Calculated properties

Li₂PtC₂ (space group P3̄m1, No. 164) (uniaxial strain ε = -0.5% along [112̄0]) was studied in r2SCAN, where its mean transverse strain ε_trans equals 0.292 %.
Within rSCAN, HfSi₃C₂Ge₂ (space group P3m1, No. 156) (remark: doubtful: it includes the strain energy of another functional's geometry) is found to have an E_f of 0.12 eV atom⁻¹.
Within PBEsol, HfZrN (space group Cmmm) (at 8 GPa) is found to have a DOS at the Fermi level of 0.467 states/eV per atom.
ordered Ge₀.₂₅Si₀.₇₅O₂ (space group Pmmm, No. 47) (P = 15 GPa) was studied in PET-OMAD-S (machine-learned potential), where its volume equals 7.8 Å³/atom.
Within LDA, Cd₆S₃Se₂Te (space group P4/mmm, No. 123) (P = 2 GPa) (remark: doubtful) is found to have an average DOS within approximately ±0.4 eV of the Fermi level of 0.182 states/eV per atom.
LaLuAl2O6 (space group Imm2) (-1.5% biaxial strain in the (100) plane, other dimensions held) was studied in MACE-MPA-0 (machine-learned potential), where its total energy per atom referenced to zero strain equals 7.290 meV/atom and its average in-plane stress (σxx + σyy)/2 (tensile > 0) equals -7.524 GPa.
InGa₃Al₂As₆ (space group P3m1, No. 156) was studied in LDA, where its E_f equals -0.35 eV atom⁻¹.
Within MACE-MPA-0 (machine-learned potential), ScMnCo (space group Amm2, No. 38) (under biaxial strain of +2% in the (100) plane) is found to have a total energy per atom referenced to zero strain of 7.979 meV/atom and an average in-plane stress (σxx + σyy)/2 (tensile > 0) of 4.331 GPa.
Within MACE-MPA-0 (machine-learned potential), TaWIr2 (space group P4/mmm) is found to have a wavenumber of the lowest-lying optical phonon at the Brillouin zone centre (negative if imaginary) of 68.13 cm⁻¹.
GaAl7N8 (space group P3m1) was studied in PBEsol, where its density ρ equals 3.638 g/cm³, its mean NN distance equals 1.897 angstrom, its a-axis lattice constant equals 3.122 angstrom, its unit-cell parameter c equals 20.05 angstrom and its average of the 4 shortest interatomic distances from the Ga site equals 1.932 angstrom.
Within revPBE+D3(BJ), 2H-aluminum monophosphide is found to have a volume of 19.9 Å³/atom.
ordered PbZr₀.₅Ti₀.₅O₃ (space group Cm, No. 8) was studied in PBEsol (remark: without LO-TO splitting), where its maximum zone-center phonon frequency (no LO-TO splitting) equals 715 cm⁻¹.
Within PBEsol, OsSi (space group Pm-3m) (+3% shear strain between [110] and [001]) is found to have a mean NN distance of 2.509 angstrom, a shortest Si–neighbor distance in the first coordination shell of 2.509 angstrom and a maximum first-shell Si–neighbour separation r_max of 2.581 angstrom.
dipotassium monosulfide (space group Fm3̄m, No. 225) was studied in HSE06, where its theoretical minimum direct band gap equals 3.365 eV.
When CuCNS (R3m) is measured, the band gap is 3.6 eV (beta, hexagonal (rhombohedral), powder, UV-visible absorption). 3R beta-CuCNS was studied in GW (G₀W₀@PBE), where its theoretical band gap equals 3.20 eV.
Ba₃ZrRu₂O₉ (space group P4/mmm, No. 123) was studied in PBEsol, where its E_f equals -2.40 eV atom⁻¹.